r²SCAN predicts that Ti4Zn3In (space group P4/mmm) has a Néel temperature TN of 199 K, an asymptotic Curie temperature of 288 K and a maximum magnon propagation speed of 18 km s⁻¹.
r2SCAN+U gives EuSn3 (space group Pm-3m) a Néel temperature TN of 40 K, a T_MFA of 51 K and a spin-wave bandwidth of 6.3 meV. Experiment gives EuSn3 (Pm-3m) a Néel temperature of 36.4 K (by specific heat and thermal expansion, on a single crystal).
r²SCAN gives Sr2CrPaS6 (space group P2_1/c) a Néel temperature TN of 17 K, a T_MFA of 24 K, a spin-wave bandwidth of 5.6 meV, a maximum magnon propagation speed of 4.1 km s⁻¹ and a lowest magnon propagation speed of 1.7 km s⁻¹.
r2SCAN+U predicts that Sr3FeTa2O9 (space group C2/m) has a Néel temperature TN of 0.51 K.
r²SCAN gives RbMnSb (space group P4/nmm) a Néel temperature TN of 243 K and a maximum magnon propagation speed of 25 km s⁻¹.
r²SCAN gives La3Mg3Co2 (space group C2/m) a Néel temperature TN of 140 K, a spin-wave bandwidth of 563 meV, a maximum magnon propagation speed of 43 km s⁻¹ and a lowest magnon propagation speed of 16 km s⁻¹.
r²SCAN predicts that ScFeGa5 (space group P4/mmm) has a Néel temperature TN of 884 K, an asymptotic Curie temperature of -447 K and a maximum magnon propagation speed of 170 km s⁻¹.
r²SCAN predicts that CaRuO3 (space group Cmcm) has a Néel temperature TN of 133 K, a T_MFA of 316 K, an asymptotic Curie temperature of -287 K, a spin-wave bandwidth of 94 meV and a maximum magnon propagation speed of 36 km s⁻¹. Experiment gives CaRuO3 (Cmcm) a Néel temperature of 270 K (post-perovskite). Experiment gives CaRuO3 (Pnma) a Curie-Weiss temperature of -168.5 K (from a modified Curie–Weiss fit, on a polycrystal).
r²SCAN predicts that VNi3Al2 (space group P4/mmm) has a Néel temperature TN of 137 K and a maximum magnon propagation speed of 2.0 km s⁻¹.
r²SCAN predicts that Sr2MnTiO6 (space group P4/mmm) has a Néel temperature TN of 89 K, a T_MFA of 206 K, an asymptotic Curie temperature of -268 K, a spin-wave bandwidth of 35 meV, a maximum magnon propagation speed of 14 km s⁻¹ and a lowest magnon propagation speed of 3.1 km s⁻¹.
r²SCAN gives La2CoRu (space group P21/m) a Néel temperature TN of 244 K, a T_MFA of 350 K, an asymptotic Curie temperature of 249 K, a spin-wave bandwidth of 217 meV, a maximum magnon propagation speed of 41 km s⁻¹ and a lowest magnon propagation speed of 9.6 km s⁻¹.
r²SCAN predicts that Ti2PtZn (space group I4/mmm) has a Néel temperature TN of 190 K, an asymptotic Curie temperature of 207 K and a maximum magnon propagation speed of 19 km s⁻¹.
r²SCAN gives C13H12MnN8 (space group P-1) a Néel temperature TN of 10 K, a T_MFA of 157 K, an asymptotic Curie temperature of -88 K, a spin-wave bandwidth of 15 meV and a maximum magnon propagation speed of 6.6 km s⁻¹.
r²SCAN predicts that Y2MnInC (space group P4/mmm) has a Néel temperature TN of 611 K, a T_MFA of 1120 K and a spin-wave bandwidth of 226 meV.
r²SCAN gives Ti2Co2Au (space group P4/mbm) a Néel temperature TN of 201 K, a T_MFA of 246 K, an asymptotic Curie temperature of 157 K, a spin-wave bandwidth of 291 meV, a maximum magnon propagation speed of 58 km s⁻¹ and a lowest magnon propagation speed of 30 km s⁻¹.
r²SCAN gives NbCoIr (space group P63/mmc) (remark: With all its spins parallel, the crystal lies 16 meV per spin above this order in r2SCAN, which is far less than in the model. So its spins don't follow the model, and none of these values can be relied on) a Néel temperature TN of 177 K and an asymptotic Curie temperature of 14 K.
r2SCAN+rVV10 predicts that gadolinium oxybromide (space group P4/nmm) has a Néel temperature TN of 1.9 K.
r2SCAN+U predicts that Eu4BiI5 (space group C2/m) has a Néel temperature TN of 10 K, a T_MFA of 30 K and an asymptotic Curie temperature of -29 K.
r²SCAN predicts that ZrCrP (space group P4/nmm) has a Néel temperature TN of 1110 K, a T_MFA of 2130 K, an asymptotic Curie temperature of -1170 K, a spin-wave bandwidth of 536 meV and a maximum magnon propagation speed of 120 km s⁻¹.
r²SCAN predicts that V3Sn (space group Pm-3n) (remark: The state that began with all its spins parallel has lost its moments, and lies 55 meV per spin above this order in r2SCAN, which is far less than parallel spins do in the model. So its spins don't follow the model, and none of these values can be relied on) has a Néel temperature TN of 209 K.
r²SCAN predicts that CoRuZnSn (space group F-43m) has a Néel temperature TN of 360 K.
r²SCAN gives Zr3MnAl3Ge2 (space group P-62m) a Néel temperature TN of 224 K, a T_MFA of 493 K, a spin-wave bandwidth of 281 meV and a maximum magnon propagation speed of 160 km s⁻¹.
r²SCAN gives ScTi2Sb (space group Cmcm) (remark: The state that began with all its spins parallel has lost its moments, and lies 4.0 meV per spin above this order in r2SCAN, which is far less than parallel spins do in the model. So its spins don't follow the model, and none of these values can be relied on) a Néel temperature TN of 92 K and a T_MFA of 294 K.
r²SCAN gives Sc3Se (space group Cmcm) a Néel temperature TN of 45 K, a T_MFA of 78 K, an asymptotic Curie temperature of 63 K and a spin-wave bandwidth of 85 meV.